{"formula": "C14H8ClNO2", "sg": "P212121", "xc": "DSH", "calculated smallest direct gap [eV]": 4.132}
{"formula": "C9H9ClO3", "sg": "P21", "case": "at 1 GPa", "xc": "HSE06+D3(BJ)", "calculated smallest direct gap [eV]": 4.244, "hole mass (harmonic mean over directions) [m_e]": 2.159}
{"formula": "Ti3Sn2S3Se7", "sg": "P3m1", "case": "constrained to the Hf3Sn2S3Se7 lattice", "xc": "r2SCAN+rVV10", "calculated smallest direct gap [eV]": 0.364}
{"formula": "SnGeSi2O8", "sg": "Pm", "case": "constrained to the TiGeSi2O8 lattice", "xc": "r2SCAN", "calculated smallest direct gap [eV]": 3.704}
{"formula": "Ga7N2P5", "sg": "I-4m2", "case": "ε_[001] = +1.5%, uniaxial", "xc": "PBEsol", "calculated smallest direct gap [eV]": 0.268}
{"formula": "MgHg2ZnTe4", "sg": "Pmm2", "case": "ε_[001] = -2%, uniaxial", "xc": "B3LYP", "calculated smallest direct gap [eV]": 1.431}
{"formula": "La2CdPtO6", "sg": "R-3", "xc": "TM", "calculated smallest direct gap [eV]": 2.022}
{"formula": "Pb2Sn6Se7S", "sg": "Cm", "case": "ε_biax = -1% in the (010) plane", "xc": "HSE06", "calculated smallest direct gap [eV]": 1.048}
{"formula": "xenon (Xe)", "sg": "P63/mmc", "xc": "HSE06+D3", "calculated smallest direct gap [eV]": 7.382, "lab value": "Xe (solid, Fm-3m): band gap = 9.28 eV (exciton absorption spectrum)"}
{"formula": "ordered Mg0.5Zn0.5Se", "sg": "P3m1", "xc": "HSE06@PBE", "calculated smallest direct gap [eV]": 2.642}
{"formula": "RuIn3", "sg": "P42/mnm", "case": "ε_biax = +1% in the (110) plane", "xc": "CAM-B3LYP", "calculated smallest direct gap [eV]": 3.324}
{"formula": "Ba6MoWO12", "sg": "R-3", "case": "ε_biax = +1% in the (10-10) plane", "xc": "PBEsol", "calculated smallest direct gap [eV]": 2.631}
{"formula": "CdSiCl6", "sg": "R-3", "xc": "HSE06", "calculated smallest direct gap [eV]": 3.805}
{"formula": "KTlC2O6", "sg": "R-3", "xc": "HSE06", "calculated smallest direct gap [eV]": 4.225, "median energy of the optical transitions [eV]": 10.28}
{"formula": "Cs2PdS2", "sg": "Cmc21", "xc": "HSE06", "calculated smallest direct gap [eV]": 2.541}
{"formula": "RbRhS2", "sg": "R-3m", "xc": "DSH", "calculated smallest direct gap [eV]": 2.718}
{"formula": "Pb3O4", "sg": "Pbam", "case": "at 9 GPa", "xc": "HSE06", "calculated smallest direct gap [eV]": 1.702, "hole mass (harmonic mean over directions) [m_e]": 0.300}
{"formula": "C18H22P2O4", "sg": "P-1", "xc": "LDA", "calculated smallest direct gap [eV]": 3.304}
{"formula": "ScCuS2O8", "sg": "C2/m", "xc": "PBEsol", "calculated smallest direct gap [eV]": 2.457}
{"formula": "Zr2HfSn2Se10", "sg": "P3m1", "xc": "HSE03", "calculated smallest direct gap [eV]": 1.443}
{"formula": "CsRbNaAs", "sg": "P63mc", "case": "at 1 GPa", "xc": "r2SCAN+D3(BJ)-ATM", "calculated smallest direct gap [eV]": 0.779}
{"formula": "ScGa3Al2N6", "sg": "C222", "xc": "PBEsol", "calculated smallest direct gap [eV]": 2.978}
{"formula": "alpha-tellurium(IV) oxide", "xc": "r2SCAN", "calculated smallest direct gap [eV]": 3.475, "lab value": "smallest direct gap = 3.79 eV (alpha-TeO2 (paratellurite), powder, diffuse reflectance spectroscopy)"}
{"formula": "indium selenobromide (InSeBr)", "sg": "P63mc", "xc": "rev-vdW-DF2", "calculated smallest direct gap [eV]": 1.420}